1. Cd2Ge3O8 in C2/m, ε_[100] = -1.2%, uniaxial: DFT-r2SCAN theoretical band gap 2.4 eV
2. C3H12AlN in R3m, +1.2% biaxial strain in the (11-20) plane: HSE06+D3 volume 9 Å³ per atom
3. C14H8Se2 in Pbca, external pressure of 1 GPa: HSE06+D3 theoretical band gap 3.2 eV
4. La3Ru2Ga3 in C2/m: DFT-r2SCAN formation energy -0.6 eV per atom
5. Ni7Pt2 in P-31m: DFT-r2SCAN magnetic moment 0.6 μB per atom
6. C7H6N4Se in P-1: HSE06+D3 lattice constant a 3.938 Å, lattice constant b 8.431 Å, lattice constant c 12.60 Å, density 1.826 g/cm³, mean distance to the nearest neighbour 1.232 Å
7. NbMoWSSe5 in Cm, +2.4% biaxial strain in the (001) plane: rev-vdW-DF2 density of states within about 0.2 eV of the Fermi level 0.363 states/eV per atom, energy relative to the unstrained cell 14.04 meV/atom, mean in-plane stress, positive in tension 4.603 GPa
8. MgCd3Zn2Se6 in P3m1: DFT-PBEsol elastic Debye temperature 206.6 K
9. wurtzite GaP in P63mc: DFT-HSE06 volume 20 Å³ per atom; vs expt.: GaP (F-43m): volume 20.24 Å³/atom (diffraction)
10. InGa4AlN6 in P3: GFN1-xTB (tight binding) (remark: without LO-TO splitting) highest zone-center phonon 522 cm⁻¹
11. MgCu2GeSe4 in I-42m: PBEsol0 theoretical smallest direct gap 1.764 eV
12. Fe5Al4Ge in P4/mmm: DFT-HSE06 (remark: doubtful: the cell isn't fully relaxed) density of states within about 0.2 eV of the Fermi level 0.301 states/eV per atom, spin polarisation near the Fermi level -15.67 %, largest spin moment on one atom 2.887 μB
13. Ba3Mg3In2Ga in P-62m, under biaxial strain of +3% in the (11-20) plane: DFT-HSE06 volume 34 Å³ per atom
14. PdInCl6 in P-1: GAM (remark: doubtful: it includes the strain energy of another functional's geometry) formation energy -0.6 eV per atom
15. Sr2Mg2SiGe in P4mm: DFT-r2SCAN lattice constant a 4.544 Å, lattice constant c 7.552 Å, density 3.456 g/cm³, mean distance to the nearest neighbour 2.979 Å
16. MnCoZn2 in I4/mmm, external pressure of 6 GPa: DFT-HSE06 theoretical band gap 0.0 eV
17. Si2C3 in R3m, external pressure of 2 GPa: rev-vdW-DF2 volume 10 Å³ per atom
18. cadmium cyanamide (CdCN2) in R-3m, under biaxial strain of -1.6% in the (0001) plane: DFT-PBEsol electron effective mass 0.70 electron masses
19. Xe in P63/mmc, at 1.5 GPa: r2SCAN+D3(BJ) volume 49 Å³ per atom
20. La12Ga3Al in P4/mmm: DFT-HSE06 volume 31 Å³ per atom
21. VW2Se4Te2 in P3m1, lattice fixed to that of TaW2Se4Te2: DFT-HSE06 (remark: doubtful) theoretical band gap 0.4 eV
22. C4H5F2NO2 in P2_1/c, external pressure of 1.5 GPa: rVV10 (remark: doubtful) hole mass (harmonic mean over directions) 7.707 m_e
23. MoWB in P4/mbm: HISS theoretical band gap 0.0 eV
24. BeMn4Se3Te2 in Imm2: SevenNet-l3i5 (machine-learned potential) (remark: not the ground state) shear modulus (Hill average) 9.60 GPa, Young's modulus (Hill average) 27.11 GPa, Poisson's ratio (Hill average) 0.413, longitudinal speed of sound in a polycrystal 3.790 km/s, transverse speed of sound in a polycrystal 1.460 km/s, elastic Debye temperature 165.2 K
25. KPH in P1, ε_[100] = +3%, uniaxial: DFT-PBEsol (remark: doubtful) hole mass (harmonic mean over directions) 2.250 m_e
26. Sc3Zr3MnSb2 in P-62m, external pressure of 2 GPa: PET-OMat-S (machine-learned potential) volume 21 Å³ per atom
27. Rb2AgRhF6 in Fm-3m: DFT-r2SCAN (remark: doubtful) hole mass (harmonic mean over directions) 5.828 m_e
28. Hf4AuCdC2 in P-6m2: MACE-MPA-0 (machine-learned potential) formation energy -0.7 eV per atom
29. Mg5CoNi2O8 in P4/mmm: DFT-PBEsol (remark: not the ground state) density of states within about 0.4 eV of the Fermi level 0.403 states/eV per atom, spin polarisation near the Fermi level -50.29 %, largest spin moment on one atom 1.977 μB
30. AuZn2Ge in P4/mmm: PBEsol+D3(BJ) density of states within about 0.2 eV of the Fermi level 0.305 states/eV per atom, mean Fermi velocity 10.54 10⁵ m/s
31. La10Ag8ZnPt in I4/mmm: DFT-HSE06 density of states within about 0.4 eV of the Fermi level 0.729 states/eV per atom
32. Ti3SiGe in Cmcm: DFT-HSE06 volume 16 Å³ per atom